crystal & symmetry & theory & remark & result & measured \\
\hline
orthorhombic CoNiRuSi$_{6}$ & Imm2 & PET-OMat-S (machine-learned potential) & - & shear modulus (Hill average) 43.61 GPa; Young's modulus (Hill average) 120.1 GPa; highest zone-centre vibration of the computed cell 363.4 cm⁻¹ & - \\
orthorhombic As$_{4}$Ga$_{2}$In$_{4}$NP & C222 & PET-MAD-S 1.6 (machine-learned potential) & - & shear modulus (Hill average) 34.27 GPa; Young's modulus (Hill average) 88.12 GPa; highest zone-centre vibration of the computed cell 456.5 cm⁻¹; energy of mixing from In2GaPAs2 and In2GaNAs2 in the I-4m2 structure -2.775 meV/atom & - \\
rhombohedral ordered In$_{0.5}$Al$_{1.5}$O$_{3}$ & R3 & MACE-MPA-0+D3(BJ) (machine-learned potential) & - & shear modulus (Hill average) 114.8 GPa; Young's modulus (Hill average) 291.8 GPa; elastic constant C11 401.4 GPa; elastic constant C12 160.9 GPa; elastic constant C13 113.1 GPa; elastic constant C33 344.7 GPa & - \\
Ag6In8BiSb & Cm & PET-MAD-S 1.6 (machine-learned potential) & - & shear modulus (Hill average) 6.23 GPa; Young's modulus (Hill average) 17.94 GPa; highest zone-centre vibration of the computed cell 151.5 cm⁻¹; energy of mixing from Ag3In4Sb and Ag3In4Bi in the Pm structure -0.452 meV/atom & - \\
monoclinic ordered MoS$_{1.75}$Se$_{0.25}$ & Cm & PET-MAD-S 1.6+D3(BJ) (machine-learned potential) & - & shear modulus (Hill average) 38.64 GPa; Young's modulus (Hill average) 93.02 GPa; Poisson's ratio (Hill average) 0.204 & - \\
monoclinic Ga$_{2}$Li$_{2}$S$_{3}$Se & Cm & GGA-PBEsol & doubtful & shear modulus (Hill average) 16.67 GPa; Young's modulus (Hill average) 44.25 GPa; Poisson's ratio (Hill average) 0.328; longitudinal speed of sound in a polycrystal 4.434 km/s; transverse speed of sound in a polycrystal 2.245 km/s; elastic Debye temperature 273.2 K & - \\
rhombohedral ordered InSe$_{0.5}$S$_{0.5}$ & R3m & PET-MAD-S 1.6+D3(BJ) (machine-learned potential) & - & shear modulus (Hill average) 16.33 GPa; Young's modulus (Hill average) 41.72 GPa; elastic constant C11 75.69 GPa; elastic constant C12 26.97 GPa; elastic constant C13 13.52 GPa; elastic constant C33 40.06 GPa & - \\
monoclinic Al$_{4}$GaInP$_{6}$ & Cm & PET-OMAD-S (machine-learned potential) & - & shear modulus (Hill average) 39.46 GPa; Young's modulus (Hill average) 101.5 GPa; highest zone-centre vibration of the computed cell 438.5 cm⁻¹; energy of mixing from GaAl2P3 and InAl2P3 in the Imm2 structure 3.479 meV/atom & - \\
K2AgAuO4 & P-1 & GGA-PBE & - & shear modulus (Hill average) 26.43 GPa; Young's modulus (Hill average) 69.14 GPa; highest zone-centre vibration of the computed cell 526.8 cm⁻¹; Poisson's ratio (Hill average) 0.308; longitudinal speed of sound in a polycrystal 4.068 km/s; transverse speed of sound in a polycrystal 2.143 km/s & - \\
SmScCo4 & F-43m & MACE-MPA-0 (machine-learned potential) & - & shear modulus (Hill average) 25.52 GPa; Young's modulus (Hill average) 71.43 GPa; elastic constant C11 140.6 GPa; elastic constant C12 107.1 GPa; elastic constant C44 33.87 GPa; highest zone-centre vibration of the computed cell 240.5 cm⁻¹ & - \\
monoclinic Co$_{2}$GeNi$_{2}$Si & Pm & SevenNet-l3i5 (machine-learned potential) & - & shear modulus (Hill average) 60.22 GPa; Young's modulus (Hill average) 162.5 GPa; Poisson's ratio (Hill average) 0.349 & - \\
orthorhombic N$_{2}$OSi$_{2}$ & Cmc2$_{1}$ & r²SCAN & - & shear modulus (Hill average) 101.9 GPa; Young's modulus (Hill average) 244.5 GPa; Poisson's ratio (Hill average) 0.200; longitudinal speed of sound in a polycrystal 9.845 km/s; transverse speed of sound in a polycrystal 6.029 km/s; elastic Debye temperature 868.7 K & shear modulus 100 GPa (ceramic, extrapolated to zero porosity, MgO additive, ultrasonic phase comparison), Young's modulus 220 GPa (ceramic, hot-pressed), Poisson's ratio 0.2 (polycrystal, 100% dense, ultrasonic pulse-echo overlap and resonance) \\